When Be4Te3Se (Amm2) (+1% biaxial strain in the (010) plane) is calculated with HISS, the mean atomic volume is 22.2 A^3/atom.
When Al₄PAs₂Sb (#115) is calculated with optB88-vdW, the mean atomic volume is 24.3 A^3/atom.
When CrB-type MoB (-0.5% (010) biaxial strain) is calculated with OFR2, the mean atomic volume is 10.2 A^3/atom. Experimentally, unstrained MoB (I41/amd) has a volume of 10.23 Å³/atom (diffraction).
We ran HSE06 hybrid DFT on Cu₅Pt (#123) and found that its mean atomic volume is 12.6 A^3/atom.
We ran DFT-LDA on GaBP₂ (#156) (-1.5% (0001) biaxial strain) and found that its mean atomic volume is 14.9 A^3/atom.
We ran r2SCAN meta-GGA on Ta₂ZrHfN₄ (#25) and found that its mean atomic volume is 11.2 A^3/atom.
When TlCu3O2 (P2) is calculated with PET-MAD-S 1.6 (machine-learned potential), the mean atomic volume is 16.0 A^3/atom.
We ran r2SCAN meta-GGA on BaSr3Mg2As4 (Cm) (-0.75% uniaxial strain along [001]) and found that its mean atomic volume is 29.8 A^3/atom.
When Cu₃Fe₃Sb₂As (#174) is calculated with HSE06 hybrid DFT (remark: not the ground state), the mean atomic volume is 16.8 A^3/atom.
We ran PET-MAD-S 1.6 (machine-learned potential) on AuCs₂Cl (#63) and found that its mean atomic volume is 41.6 A^3/atom.
We ran PET-OMAD-S (machine-learned potential) on RbTlPb2Cl6 (R3) and found that its mean atomic volume is 33.4 A^3/atom.
We ran DFT (PBEsol) on Al₂GaTi (#139) and found that its mean atomic volume is 15.5 A^3/atom.
When Hg2GeSiAs4 (I-4) (+1% uniaxial strain along [001]) is calculated with r2SCAN meta-GGA, the mean atomic volume is 24.8 A^3/atom.
We ran DFT (PBEsol) on GaAgSTe (#9) and found that its mean atomic volume is 25.0 A^3/atom.
We ran r2SCAN meta-GGA on Hf₄Ge₄SeS₃ (#107) and found that its mean atomic volume is 17.7 A^3/atom.
We ran SOGGA11 on Zn₂PdNiRh₂Ca₄ (#8) and found that its mean atomic volume is 21.9 A^3/atom.